Computed values

crystal & symmetry & system & functional & remark & result & measured \\
\hline
Ge$_2$Si (100) & Pmn2$_1$ & H-terminated 4.0 Å slab & DFT-HSE06 & - & E$_{vac}$ − E$_{VBM}$ 5.5 eV & - \\
Bi4Sb2Te2S7 & - & sheet & PET-OMAD-S (machine-learned potential) & - & formation enthalpy -0.3 eV per atom & - \\
AuAg9In2 & P4/mmm & Cd substituting for In, 1 in 4 & AM05 & doubtful: it includes the strain energy of another functional's geometry & substitutional energy -0.1 eV & - \\
TlSe-type InTlTe2 & I4/mcm & - & DFT-PBEsol & - & V/N 29 Å³/atom & volume = 32.28 Å³/atom (diffraction) \\
Al$_3$Ni$_2$ & R-3m & - & DFT-PBEsol & - & a-axis lattice constant 2.744 angstrom; lattice parameter c 30.71 angstrom & - \\
Hf$_2$CuAl$_3$ & R-3m & Pb dopant on an Al site (PbAl), 1 out of 12 & PW91 & - & density of states N(E) averaged over approximately E$_F$ ± 0.4 eV 0.637 states/eV per atom & - \\
SrIn2P2 & P63/mmc & - & DFT-PBE & - & calculated energy gap between occupied and unoccupied states 0.171 eV & - \\
Mo (110) & - & film thickness 6.7 Å & PW91 & - & calculated E$_{gap}$ 0.0 eV & bulk Mo (Im-3m): band gap = 0 eV (a metal, no gap) \\
HgZnTe$_2$ & P3m1 & Ga dopant on a Zn site (GaZn), with 11.1% gallium & DFT-HSE06 & - & total magnetic moment per cell 0.999 μB; highest spin moment of any atom 0.101 μB & - \\
ZrSn$_3$S$_8$ & R-3m & Ga dopant on a Sn site (GaSn), with 16.7% gallium & DFT-PBEsol & - & calculated width of the largest electronic gap close to E$_F$ 0.534 eV; calculated energy gap between occupied and unoccupied states 0.000 eV & - \\
HfTiN & Cmmm & - & MACE-MPA-0 (machine-learned potential) & - & bulk modulus B 210 GPa & - \\
Rb2O & R-3m & - & DFT-r2SCAN & doubtful: it includes the strain energy of another functional's geometry & formation enthalpy -1.0 eV per atom & Rb2O (Fm-3m): formation enthalpy = -330.8 kJ/mol (298 K) \\